First-principles data

HfSeS (P-3m1), 4 + 4 superlattice by PET-OMAD-S+D3(BJ) (machine-learned potential) -> average volume per atom 21 Å³/atom
Ge4S2TeSe (Pm), 3 + 3 superlattice by LDA -> average volume per atom 22 Å³/atom
hexagonal NbWSe2S2 (No. 187), superlattice with a 2 + 2 repeat by GFN1-xTB (tight binding) -> average volume per atom 17 Å³/atom
tetragonal SrZnF4 (No. 123) by PBEsol -> average volume per atom 13 Å³/atom [lab value: SrZnF4 (I41/a): volume = 14.42 Å³/atom (diffraction)]
rhombohedral In3GaP4 (No. 160) by PBE+D3(BJ) -> average volume per atom 25 Å³/atom
cubic ScAlO3 (No. 221) by r²SCAN -> average volume per atom 9 Å³/atom [lab value: ScAlO3 (Pnma): volume = 9.30 Å³/atom (diffraction)]
θ-TaN (P-6m2) by PBE -> average volume per atom 11 Å³/atom [lab value: volume = 10.78 Å³/atom (diffraction)]
rhombohedral Ni3SeS (No. 146), superlattice with a 1 + 1 repeat by PBEsol -> average volume per atom 14 Å³/atom
calcite-type CdCO3 by SevenNet-l3i5+D3(BJ) (machine-learned potential) -> average volume per atom 12 Å³/atom [lab value: volume = 11.39 Å³/atom (diffraction)]
hexagonal YGe2 (No. 191) by PBEsol -> average volume per atom 21 Å³/atom
tetragonal Ag2InGaSe4 (No. 82), superlattice with a 3 + 3 repeat by PBEsol -> average volume per atom 26 Å³/atom
orthorhombic CdHgSSe (No. 17), superlattice with a 1 + 1 repeat by PET-MAD-S 1.6 (machine-learned potential) -> average volume per atom 28 Å³/atom